Os (P63/mmc): calculated and measured properties

### Volume
| source | value | notes |
|---|---|---|
| SevenNet-l3i5 (machine-learned potential) | 14.35 Å³/atom | calculated |
| DFT (r2SCAN) | 14.01 Å³/atom | calculated |
| revPBE | 14.38 Å³/atom | calculated |
| hybrid DFT (HSE06) | 13.8 Å³/atom | calculated |
| B3LYP | 14.37 Å³/atom | calculated |
| vdW-DF3-opt2 | 14.11 Å³/atom | calculated |
| CHGNet 0.3.0 (machine-learned potential) | 14.36 Å³/atom | calculated |
| r²SCAN0 | 13.67 Å³/atom | calculated |
| PBE+rVV10L | 14.2 Å³/atom | calculated |
| DFT (PBE) | 14.27 Å³/atom | calculated |
| r²SCAN+D3 | 13.9 Å³/atom | calculated |
| PBE0 | 13.81 Å³/atom | calculated |
| optB88-vdW | 14.36 Å³/atom | calculated |
| HSEsol | 13.6 Å³/atom | calculated |
| lab | 13.99 Å³/atom | diffraction |
| lab | 13.98 Å³/atom | diffraction |

### Resistivity at 300 K
| source | value | notes |
|---|---|---|
| DFT (r2SCAN) | 7.329 μΩ cm | calculated |
| PBEsol + spin-orbit coupling | 7.7 μΩ cm | calculated |
| DFT (PBEsol) | 6.905 μΩ cm | calculated |
| lab | 8.1 μΩ cm | polycrystal, 273 K, handbook value |
| lab | 9.1 μΩ cm | 273 K |

### Debye temperature
| source | value | notes |
|---|---|---|
| vdW-DF3-opt2 | 473 K | calculated |
| rVV10 | 457 K | calculated |
| rev-vdW-DF2 | 472 K | calculated |
| OFR2 | 478 K | calculated |
| r²SCAN+rVV10 | 482 K | calculated |
| hybrid DFT (HSE06) | 502 K | calculated |
| DFT (r2SCAN) | 482 K | calculated |
| r²SCAN0 | 516 K | calculated |
| DFT (PBEsol) | 482.3 K | calculated |
| PBE0 | 507 K | calculated |
| revPBE | 463 K | calculated |
| DFT (PBE) | 467 K | calculated |
| MACE-MPA-0 (machine-learned potential) | 496.3 K | calculated |
| DFT (LDA) | 489 K | calculated |
| lab | 500 K | hexagonal |
| lab | 467 K | compiled low-temperature limit |